Computed values

Within rVV10, trigonal Mo2 Re2 S7 Se1 (P3m1, No. 156) (under 1.5 GPa) is found to have a cell volume per atom of 18.3 A^3/atom.

UCu2Sn2 (P4/nmm) was studied in PET-OMat-S (machine-learned potential), where its cell volume per atom equals 20.6 A^3/atom.

Ti3RhCo4Ir4 (P2/m) was studied in r2SCAN, where its cell volume per atom equals 13.4 A^3/atom.

NaAlSi (P4/nmm) (+1% biaxial strain in the (001) plane) was studied in PBEsol+D3(BJ), where its cell volume per atom equals 19.9 A^3/atom. When unstrained NaAlSi (P4/nmm) is measured, the volume is 21.03 Å³/atom (diffraction).

Within MACE-MPA-0 (machine-learned potential), tetragonal Al2 Se1 Si1 (I-42d, No. 122) (under 4 GPa) is found to have a cell volume per atom of 22.4 A^3/atom.

Within MS-PBEl, tetragonal Ga3 Ir2 Pt1 (P4/mmm, No. 123) (remark: doubtful: the cell isn't fully relaxed) is found to have a cell volume per atom of 14.1 A^3/atom.

Within PBEsol, Sr2CaLaNi8 (R3m) is found to have a cell volume per atom of 15.7 A^3/atom.

Within MACE-MPA-0 (machine-learned potential), cubic La3 Te4 (I-43d, No. 220) (ε_[110] = -2%, uniaxial) is found to have a cell volume per atom of 32.4 A^3/atom. Experiment gives unstrained La3 Te4 (I-43d) a volume of 31.88 Å³/atom (diffraction).

rhombohedral Co2 Mo1 Ni1 O6 (R3, No. 146) was studied in optB88-vdW, where its cell volume per atom equals 9.9 A^3/atom.

Within LDA, trigonal Ge2 Sn2 Ti1 V3 (P3m1, No. 156) is found to have a cell volume per atom of 16.8 A^3/atom.

Within r2SCAN, orthorhombic Ba2 O5 Sc2 (Pbam, No. 55) (under 8 GPa) is found to have a cell volume per atom of 14.7 A^3/atom.

Within MS-PBEl, TiRu5Al4 (P4/mmm) (at 2.5 GPa) is found to have a cell volume per atom of 13.4 A^3/atom.